First-principles data

GeSi5C2 (Pmm2), +3.6% uniaxial strain along [100] by LDA -> mean atomic volume 14.6 Å³ per atom
MgZr3N (#47), -3.6% uniaxial strain along [100] by GGA-PBEsol -> mean atomic volume 18.2 Å³ per atom
InGaBi2O8 (P-1) by MACE-MPA-0 (machine-learned potential) -> mean atomic volume 13.4 Å³ per atom
zincblende gallium mononitride (#216) by SevenNet-0+D3(BJ) (machine-learned potential) -> mean atomic volume 11.5 Å³ per atom; vs experiment: GaN (P63mc): volume 11.52 Å³/atom (diffraction)
Ca2MgO3 (#71) by GGA-PBEsol -> mean atomic volume 12.2 Å³ per atom
Cu2AgAlS4 (#121) by r²SCAN -> mean atomic volume 19.1 Å³ per atom
MgCaZn3Te5 (#44) by SevenNet-l3i5 (machine-learned potential) -> mean atomic volume 33.2 Å³ per atom
MnFeAuC (#10) by r²SCAN -> mean atomic volume 11.8 Å³ per atom
orthorhombic perovskite lanthanum gallium oxide, -0.75% biaxial strain in the (001) plane by CHGNet 0.3.0+D3(BJ) (machine-learned potential) -> mean atomic volume 11.9 Å³ per atom; vs experiment: unstrained LaGaO3 (Pnma): volume 11.78 Å³/atom (diffraction)
Li3Nb3Fe2OsSn3 (Imm2) by HSE06 -> mean atomic volume 14.6 Å³ per atom
Ti2GaO (#160) by MACE-MPA-0 (machine-learned potential) -> mean atomic volume 12.8 Å³ per atom
Pt5SiP (#123) by GGA-PBEsol -> mean atomic volume 14.7 Å³ per atom
ordered Ge0.125Si0.875 (#8) by GGA-PBEsol -> mean atomic volume 20.3 Å³ per atom
AuInSe4 (#12) by HSE06 (remark: doubtful: it relaxed to a cell whose proportions differ from the given one's by over 8%) -> mean atomic volume 25.1 Å³ per atom
ScZnGa5 (#123) by HSE06 -> mean atomic volume 18.0 Å³ per atom
hexagonal titanium diboride, -2.25% uniaxial strain along [11-20] by r²SCAN -> mean atomic volume 8.4 Å³ per atom; vs experiment: unstrained TiB2 (P6/mmm): volume 8.55 Å³/atom (diffraction)